When Na2ThSb2 (P-3m1) is calculated with PBEsol (remark: doubtful), the average high-frequency dielectric constant is 13.12 and the static refractive index n(0) averaged over directions is 3.622.

We ran r2SCAN+D3(BJ)-ATM on LuGaAl2Se6 (R3m) (remark: doubtful) and found that its average high-frequency dielectric constant is 6.215 and its static refractive index n(0) averaged over directions is 2.493.

When Hf3ZrO8 (Pm) is calculated with PBEsol, the average high-frequency dielectric constant is 5.906 and the static refractive index n(0) averaged over directions is 2.430.

We ran r2SCAN on LiLaYC3O9F (P3m1) and found that its average high-frequency dielectric constant is 3.014, its static refractive index n(0) averaged over directions is 1.736 and its n_e − n_o is -0.178.

When Cs5CuO2Te (P4/mmm) (at p = 1 GPa) is calculated with r2SCAN (remark: doubtful), the average high-frequency dielectric constant is 3.576 and the static refractive index n(0) averaged over directions is 1.891.

We ran r2SCAN+D3(BJ) on SrLi2GeS2Se2 (C2) (+1% isotropic strain within the (001) plane) and found that its average high-frequency dielectric constant is 4.878 and its static refractive index n(0) averaged over directions is 2.208.

We ran r2SCAN on Fr2AgBiBr3Cl3 (Fmm2) and found that its average high-frequency dielectric constant is 4.167 and its static refractive index n(0) averaged over directions is 2.041.

In the lab, unstrained CaNb2O6 (Pbcn) shows a refractive index of 2.07 (along a, alpha index). We ran r2SCAN+D3(BJ)-ATM on CaNb2O6 (C2/m) (-1% isotropic strain within the (001) plane) and found that its average high-frequency dielectric constant is 3.966 and its static refractive index n(0) averaged over directions is 1.991.

We ran PBEsol on Zn4Se3Te (Cm) (remark: doubtful) and found that its average high-frequency dielectric constant is 7.785 and its static refractive index n(0) averaged over directions is 2.790.

We ran r2SCAN+D3(BJ)-ATM on ScAgSe2 (R3m) (+3% uniaxial strain along [0001], other dimensions held) and found that its average high-frequency dielectric constant is 8.299 and its static refractive index n(0) averaged over directions is 2.881.

When Ga2Al2BP5 (R3m) (+0.5% isotropic strain within the (10-10) plane) is calculated with PBEsol (remark: doubtful), the average high-frequency dielectric constant is 9.785 and the static refractive index n(0) averaged over directions is 3.128.

When LiZnH3 (R-3c) is calculated with PBEsol, the average high-frequency dielectric constant is 4.937, the static refractive index n(0) averaged over directions is 2.222 and the n_e − n_o is -0.072.

We ran PBEsol on K3TlF4 (Pm-3m) and found that its average high-frequency dielectric constant is 2.636, its static refractive index n(0) averaged over directions is 1.624 and its n_e − n_o is 0.000.

We ran PBEsol on KCuCdS2 (Cmme) and found that its average high-frequency dielectric constant is 5.149 and its static refractive index n(0) averaged over directions is 2.269.

We ran r2SCAN on Rb2NaRhI4Br2 (C2/m) (at p = 4 GPa) and found that its average high-frequency dielectric constant is 4.897 and its static refractive index n(0) averaged over directions is 2.213.

When Ga3BP3Bi (Amm2) is calculated with r2SCAN+D3(BJ) (remark: doubtful), the average high-frequency dielectric constant is 11.96 and the static refractive index n(0) averaged over directions is 3.459.

We ran r2SCAN+D3(BJ)-ATM on YTaN2O (Pmc2_1) and found that its average high-frequency dielectric constant is 7.797 and its static refractive index n(0) averaged over directions is 2.792.

When LiTaN2 (I-42d) is calculated with LDA, the average high-frequency dielectric constant is 6.299, the static refractive index n(0) averaged over directions is 2.510 and the n_e − n_o is 0.290.

We ran PBEsol on BaHfSe3 (R-3c) (remark: doubtful) and found that its average high-frequency dielectric constant is 11.88 and its static refractive index n(0) averaged over directions is 3.447.

We ran r2SCAN on NaBaAgSnTe2S2 (C2) and found that its average high-frequency dielectric constant is 6.092 and its static refractive index n(0) averaged over directions is 2.468.

We ran r2SCAN on MgBe2HgTe4 (P-42m) (remark: doubtful) and found that its average high-frequency dielectric constant is 7.763 and its static refractive index n(0) averaged over directions is 2.786.

We ran r2SCAN+D3(BJ) on BaPtO3 (C2/m) and found that its average high-frequency dielectric constant is 4.755 and its static refractive index n(0) averaged over directions is 2.181.

As measured, unstrained PbTe (Fm-3m) has an electronic permittivity of 32.8 and a refractive index of 5.67 (n_infinity, electronic long-wavelength limit). We ran r2SCAN on altaite (PbTe) (uniaxial strain ε = +0.75% along [110]) (remark: doubtful) and found that its average high-frequency dielectric constant is 22.65 and its static refractive index n(0) averaged over directions is 4.759.

When Li2GeSe2Te (Imm2) (+3% isotropic strain within the (001) plane) is calculated with r2SCAN (remark: doubtful), the average high-frequency dielectric constant is 5.938 and the static refractive index n(0) averaged over directions is 2.437.

When Rb4H2O2BrCl (Pm) is calculated with EV93, the average high-frequency dielectric constant is 2.339 and the static refractive index n(0) averaged over directions is 1.530.

When Pb4Cd2Se3S3 (C2) is calculated with r2SCAN (remark: doubtful), the average high-frequency dielectric constant is 12.84 and the static refractive index n(0) averaged over directions is 3.584.

When CdTiTeO6 (P312) (at the lattice parameters of MgTiTeO6) is calculated with LDA, the average high-frequency dielectric constant is 4.983, the static refractive index n(0) averaged over directions is 2.232 and the n_e − n_o is -0.296.

When CdSiS3 (R-3) is calculated with r2SCAN, the average high-frequency dielectric constant is 7.672 and the static refractive index n(0) averaged over directions is 2.770.

We ran r2SCAN on Cd2AlPN4 (Pmn2_1) and found that its average high-frequency dielectric constant is 5.402 and its static refractive index n(0) averaged over directions is 2.324.

We ran HLE16 on LiCu2VS4 (P-42m) (remark: doubtful) and found that its average high-frequency dielectric constant is 4.274 and its static refractive index n(0) averaged over directions is 2.067.

We ran AM05 on CuAl3P2Se2 (P-4m2) (remark: doubtful) and found that its average high-frequency dielectric constant is 8.110 and its static refractive index n(0) averaged over directions is 2.848.

We ran LDA on Hf3PbO8 (P-43m) and found that its average high-frequency dielectric constant is 5.807, its static refractive index n(0) averaged over directions is 2.410 and its n_e − n_o is 0.000.